Computed values

compound & space group & case & method & result & observed \\
\hline
CdZn3Se2STe & Cm & - & PET-MAD-S 1.6 (machine-learned potential) & lowest optical phonon frequency at Γ (imaginary shown as negative) 57.43 cm-1 & - \\
CGe$_{2}$Si$_{5}$ & Pmm2 & - & r²SCAN & crystallographic density D$_{x}$ 3.459 g/cm³; mean nearest-neighbour distance 2.235 Å; length of lattice vector a 3.680 Å; b-axis length 3.688 Å; lattice parameter c 10.53 Å; avg. NN distance at the C site (4 neighbors) 2.088 Å & - \\
Cs$_{3}$RbPd$_{2}$H$_{8}$ & P$\bar{4}$ & - & SOGGA & effective mass of electrons 1.16 mₑ & - \\
Ba$_{2}$AlBiO$_{6}$ & Fm$\bar{3}$m & - & HSEsol & calculated minimum vertical band gap 1.692 eV & - \\
InTaO4 & Cmmm & +4.5% shear strain between [010] and [100] & HSE & calculated energy band gap 4.17 eV & - \\
SrHfIrAl & F$\bar{4}$3m & - & r²SCAN & hole effective mass (harmonic mean over directions) 0.374 mₑ & - \\
CaMgW$_{2}$O$_{8}$ & I$\bar{4}$ & - & LDA & Γ-point frequency of the computational cell's topmost phonon branch 908.9 cm-1 & - \\
W2RuAg & Cmmm & - & GGA-PBEsol & calculated energy band gap 0.00 eV & - \\
InGa$_{2}$Al$_{2}$N$_{5}$ & R3m & - & TM & effective mass of electrons 0.18 mₑ & - \\
Cu3Au-type Ni$_{3}$In & - & - & HSE & formation energy from the elements -0.11 eV per atom & Ni3In (P63/mmc): formation enthalpy = -47.1 kJ/mol, or -0.122 eV per atom (at 298 K) \\
GaBN$_{2}$ & Cm & - & PET-OMAD-S (machine-learned potential) & atomic volume 8.4 Å³ per atom & - \\
SrAlO3 & Pm-3m & +3% shear strain between [110] and [001] & r²SCAN & mean nearest-neighbour distance 2.050 Å; shortest center-to-vertex distance in the Al coordination polyhedron 1.899 Å; maximum distance from Al to its first-shell neighbors 1.899 Å & - \\